Calculated properties

1. cubic CdTe(110) surface [F-43m], 18.4 Å film: HSE06@PBE ionization energy 5.6 eV [experiment: ionisation energy 5.8 eV ((110) face)]
2. GaP, (110)-oriented film, about 10 Å thick, with As for the outermost P: PBEsol conduction band minimum below the vacuum level 4.3 eV
3. CdSnS2 [R3m]: PBE+D3 computed band gap 0.6 eV
4. WTiO4 [I-4m2], (100) surface, 7.8 Å film: r2SCAN work function Φ 3.8 eV
5. CdAg(11-20) surface [P-6m2], 6.0 Å film: PBEsol work function Φ 4.2 eV
6. Ag3Au, (111) film, about 9 Å thick: PBEsol (remark: doubtful) density of electronic states g(E) within roughly 0.2 eV on either side of the Fermi level 0.198 states/eV per atom
7. KAlF4, (100)-oriented film, about 7 Å thick (on the ordered crystal's own axes): PBE ionization energy 9.1 eV
8. ordered Zr0.5Hf0.5O2(010) surface [Pmmn], 5.3 Å film: PBE conduction band minimum below the vacuum level 2.3 eV
9. ordered Ga0.75Al0.25P0.5As0.5(010) surface [Cm], 4.0 Å film: MACE-MPA-0 (machine-learned potential) surface formation energy 0.6 J/m2
10. Bi2Te3-type In2Te3(11-20) surface, 8.6 Å film: PBE ⟨dNN⟩ 2.835 Å, separation of the film's two opposite outermost atomic planes 7.769 Å, minimum nearest-neighbour distance 2.770 Å
11. Li4NH [I41/a], (110) surface, 3.4 Å film: r2SCAN ionization energy 2.7 eV
12. Cd2V2O7 [C2/m], (110) surface, 11.1 Å film: vdW-DF (remark: doubtful: it includes the strain energy of another functional's geometry) surface formation energy 0.5 J/m2
13. ordered Hf0.5Zr0.25Ti0.25NBr [Fmm2]: rev-vdW-DF2 (remark: doubtful) CBM effective mass 0.50 m₀
14. Ni3Bi4(001) surface [C2/m], 5.5 Å film: LDA work function Φ 4.1 eV
15. Ti3V2Si3 [P63/mcm], W incorporated on the vanadium sublattice, 1 in 8: PBEsol density of electronic states g(E) within roughly 0.4 eV on either side of the Fermi level 0.688 states/eV per atom
16. GaAlS3(010) surface [Cm], 7.2 Å film: HSE06@PBE ionization energy 6.2 eV
17. CaPd3O4 [Pm-3n], neutral Ca vacancy, 32-atom cell: r2SCAN density of electronic states g(E) within roughly 0.4 eV on either side of the Fermi level 0.259 states/eV per atom
18. GeSi2N4 [R3m]: HSE06 computed band gap 3.8 eV
19. Ge2SiN4 [Pm]: HSE06 computed largest energy gap near the Fermi level 4.213 eV, computed gap between the highest occupied and lowest unoccupied levels 4.213 eV
20. MgGeFe4O8 [F-43m], neutral O vacancy (next to 3 Fe and 1 Mg), 28-atom cell: WC density of electronic states g(E) within roughly 0.4 eV on either side of the Fermi level 0.434 states/eV per atom, spin polarisation in the vicinity of the Fermi level -68.59 %, net μ_spin per cell 33.99 μB, max. atomic spin moment ms 3.848 μB
21. D023 HfAl3: PBEsol (remark: doubtful: it includes the strain energy of another functional's geometry) ΔEf -0.4 eV per atom [experiment: formation enthalpy -148 kJ/mol (give or take 0.021, at 300 K, by direct drop calorimetry)]
22. LiYNCl [R3m]: MACE-MPA-0 (machine-learned potential) cell volume per atom 17 Å³ per atom
23. BaS, (110) film, about 11 Å thick, with Pb for the outermost Ba: HSE06@PBE computed lowest direct bandgap 1.316 eV
24. NiCu(11-20) surface [P-6m2], 6.2 Å film: PBEsol (remark: doubtful) net spin moment 0.2 μB/atom
25. Bi2Te3 [R-3m]: LDA computed band gap 0.2 eV [experiment: band gap 0.15 eV (0 K)]
26. double perovskite Cs2AgSbCl6 [Fm-3m]: PBE cell volume per atom 32 Å³ per atom [experiment: volume 30.32 Å³/atom (213 K, diffraction)]
27. Mg3Pb3S5Se [P3m1], Bi substituting for Pb (site 3 of 3), 1 in 12: vdW-DF2 computed largest energy gap near the Fermi level 0.568 eV, computed gap between the highest occupied and lowest unoccupied levels 0.000 eV
28. ordered LiTa0.5Nb0.5O3(010) surface [Amm2], 9.8 Å film: PBE computed band gap 3.1 eV
29. GeSb2Te4 [R3m], neutral Sb vacancy (site 2 of 2), 28-atom cell, from the pure elements: rev-vdW-DF2 defect formation energy 1.0 eV
30. GeSi3 [P3m1], (11-20) surface, 3.9 Å film, hydrogen-capped: LDA (remark: doubtful: it includes the strain energy of another functional's geometry) γ (relative to bulk and molecular H2) 0.075 J/m2
31. wurtzite InN [P63mc], (11-20) surface, 3.5 Å film: PBEsol ionization energy 5.5 eV
32. CrPSe4 [C2/m], sheet, 2 layers: rev-vdW-DF2 work function Φ 5.4 eV